| Crystal | Symmetry | System | Method | Remark | Result | measured |
|---|---|---|---|---|---|---|
| monoclinic MgZnW2O8 | No. 3 | uniaxially strained by -1% along [001] | PBEsol | - | calculated band gap 3.07 eV | - |
| tetragonal Co15In4Ge | No. 123 | - | PBE | - | ΔEf 0.19 eV atom⁻¹ | - |
| rhombohedral Y2CdP2Br2 | No. 160 | (0001)-plane biaxial strain: -1.5% | LDA | - | calculated minimum direct band gap 0.298 eV | - |
| monoclinic Pd2Ni2SiGe3 | No. 6 | (001)-plane biaxial strain: +2% | PW91 | - | density of states within about 0.2 eV of the Fermi energy 0.326 states/eV per atom; energy relative to the unstrained structure 5.593 meV/atom; ⟨σ∥⟩ (tension positive) 2.855 GPa | - |
| monoclinic SiWO5 | No. 6 | - | HSE06@PBE | - | calculated band gap 4.32 eV | - |
| A7 elemental antimony | - | uniaxially strained by +1% along [11-20] | PBEsol | without LO-TO splitting | highest Γ-point phonon frequency 139 cm-1 | unstrained Sb (rhombohedral beta-antimony, R-3m): highest zone-centre phonon = 150.1 cm⁻¹ (Raman microscopy) |
| YNbO4 | P2/c | - | r2SCAN | - | calculated minimum direct band gap 4.194 eV | YNbO4 (C2/c): band gap = 4.1 eV |
| tetragonal BTiN2Cl | No. 119 | cell parameters taken from BZrN2Cl | GW (G0W0@PBE) | - | calculated band gap 2.01 eV | - |
| hexagonal RuPt | No. 187 | under 6 GPa pressure | r2SCAN | - | average volume per atom 14.2 Å³/atom | - |
| tetragonal ThOs2Ge2 | No. 139 | - | r2SCAN | - | density of states within about 0.2 eV of the Fermi energy 0.489 states/eV per atom; VRH shear modulus G 83.55 GPa; Young's modulus (Voigt–Reuss–Hill average) 216.7 GPa; elastic modulus C11 277.4 GPa; elastic modulus C12 137.9 GPa; elastic modulus C13 123.4 GPa | - |
| SnSSe | - | sheet | LDA | doubtful | E_vac − E_CBM 5.58 eV | - |
| GaAlSb2 | R3m | - | AM05 | - | average volume per atom 29.4 Å³/atom | - |
| trigonal elemental selenium | No. 154 | uniaxially strained by +1.6% along [11-20] | PBE+D3(BJ) | - | average volume per atom 24.6 Å³/atom | unstrained Se (P3121): volume = 26.10 Å³/atom (diffraction) |
| hexagonal YCr3FeC | No. 191 | - | PBE | - | magnetization M 0.39 Bohr magnetons per atom | - |
| trigonal Ge5Si | No. 156 | under 1.5 GPa pressure | GFN1-xTB (tight binding) | - | average volume per atom 23.5 Å³/atom | - |
| monoclinic CdZn5S3Se3 | No. 8 | ε_biax = +3% in the (100) plane, all other strains zero | LDA | - | conduction-band effective mass 0.11 m_e | - |
| cubic CoFe | No. 221 | - | AM05 | - | Debye temperature (elastic) 525.4 K | - |
| tetragonal ScZn2Ge2 | No. 139 | - | r2SCAN | - | density of states within about 0.2 eV of the Fermi energy 0.309 states/eV per atom | - |
| LuScSi2O7 | C2 | -2.25% uniaxial strain along [100] | HSE06 | - | calculated band gap 6.66 eV | - |
| monoclinic cadmium metastannate (CdSnO3) | No. 12 | (001)-plane biaxial strain: -3.6% | MACE-MPA-0 (machine-learned potential) | - | average volume per atom 14.1 Å³/atom | - |
| NaVO2 | C2/m | - | PET-OMat-S (machine-learned potential) | - | average volume per atom 11.1 Å³/atom | - |
| spinel tritin tetranitride | No. 227 | - | r2SCAN | - | ρ_calc 7.396 g/cm^3; mean NN distance 2.123 Å; a-axis lattice constant 9.046 Å; average first-shell bond length around the Sn site 2.162 Å | density = 7.42 g/cm³ (γ, spinel), a = 9.033 Å (powder X-ray diffraction) |
| rhombohedral IrNi3Si4 | No. 146 | - | MACE-MPA-0 (machine-learned potential) | - | bulk modulus B0 195 GPa | - |
| hexagonal ZrNbN2 | No. 187 | - | LDA | - | average volume per atom 10.9 Å³/atom | - |
| zinc-blende ZnS | - | (110)-plane biaxial strain: -1.5% | PBEsol | - | lowest optical-branch frequency at the BZ center (negative for an imaginary mode) 287.2 cm-1; relative permittivity εr (electronic contribution, averaged over directions) 6.065; polarization-averaged long-wavelength refractive index 2.463 | unstrained ZnS (sphalerite, F-43m): electronic permittivity = 5.2; unstrained ZnS (zincblende, F-43m): refractive index = 2.25 (at 10600 nm) |
| monoclinic Ag2PdSn | No. 6 | - | PBE | - | ΔEf -0.17 eV atom⁻¹ | - |
| β-Li3N | P63/mmc | +2.25% biaxial strain in the (10-10) plane | LDA | - | lowest optical-branch frequency at the BZ center (negative for an imaginary mode) 225.3 cm-1; relative permittivity εr (electronic contribution, averaged over directions) 5.396; polarization-averaged long-wavelength refractive index 2.323 | unstrained Li3N (P6/mmm): refractive index = 2.12 (at 589 nm) |
| orthorhombic magnesium germanium diarsenide (MgGeAs2) | No. 33 | - | PW91 | doubtful | conduction-band effective mass 0.07 m_e | - |
| zinc-blende AlAs | F-43m | -1.5% uniaxial strain along [111] | PBEsol | - | calculated band gap 1.21 eV | unstrained AlAs (F-43m): band gap = 2.16 eV |
| IrCuAl2 | P4/mmm | - | PBE | without LO-TO splitting | highest Γ-point phonon frequency 379 cm-1 | - |
| NaGeNO | Pca21 | - | HSEsol | - | calculated band gap 4.41 eV | - |
| NaMnF4 | P21/c | - | PET-OMat-S (machine-learned potential) | - | average volume per atom 13.6 Å³/atom | volume = 12.81 Å³/atom (diffraction) |